DFT results

Q: What does GGA-PBEsol give for orthorhombic HfSnO4 (Cmmm) (+0.8% (001) biaxial strain)?
A: The atomic volume is 12.4 A^3/atom.

Q: What does SevenNet-l3i5 (machine-learned potential) give for monoclinic TaNbO5 (P2_1/m) (+1.2% (001) biaxial strain)?
A: The atomic volume is 14.5 A^3/atom.

Task: estimate the GGA-PBE result for NdMo3Fe9 (Imm2).
Answer: atomic volume 13.7 A^3/atom

Task: estimate the DFT-LDA result for rhombohedral SnSi4CGe4 (R3m) (at 9 GPa).
Answer: atomic volume 18.1 A^3/atom

Task: estimate the GFN1-xTB (tight binding) result for trigonal InB5N3P3 (P3m1).
Answer: atomic volume 11.0 A^3/atom

Q: What does AM05 give for cubic Ga3Zn (Pm-3m)?
A: The atomic volume is 16.5 A^3/atom.

Task: estimate the MACE-MPA-0 (machine-learned potential) result for tetragonal zinc indate (I4/mmm).
Answer: atomic volume 12.5 A^3/atom

Experiment gives Si (Fd-3m) a volume of 20.02 Å³/atom (diffraction).
Q: What does GFN1-xTB (tight binding) give for elemental silicon-XII?
A: The atomic volume is 19.9 A^3/atom.

Task: estimate the GFN1-xTB (tight binding) result for monoclinic Si3Ge5 (Pm) (-1% (010) biaxial strain).
Answer: atomic volume 23.1 A^3/atom

Q: What does GGA-PBE give for orthorhombic TiGeO4 (Pmn2_1)?
A: The atomic volume is 10.2 A^3/atom.

Q: What does rev-vdW-DF2 give for BiBr (C2/m)?
A: The atomic volume is 35.0 A^3/atom.

Measurements on unstrained Li2O (Fm-3m) find a volume of 8.19 Å³/atom (diffraction).
Q: What does GGA-PBEsol give for cubic dilithium oxide (Fm-3m) (-1.6% (111) biaxial strain)?
A: The atomic volume is 7.8 A^3/atom.

Task: estimate the GGA-PBE result for monoclinic PtNiGeSi (Pm).
Answer: atomic volume 14.6 A^3/atom

Q: What does GGA-PBEsol give for TaSiCSn (Pmm2) (at 5 GPa)?
A: The atomic volume is 16.0 A^3/atom.

Experimentally, MgSiO3 (P21/c) has a volume of 10.61 Å³/atom (diffraction).
Task: estimate the rigid-ion Morse (force field) result for low clinoenstatite magnesium metasilicate.
Answer: atomic volume 10.7 A^3/atom

Task: estimate the GGA-PBE result for monoclinic Cd4SSe2Te (Pm) (ε_[010] = +1.5%, uniaxial).
Answer: atomic volume 30.5 A^3/atom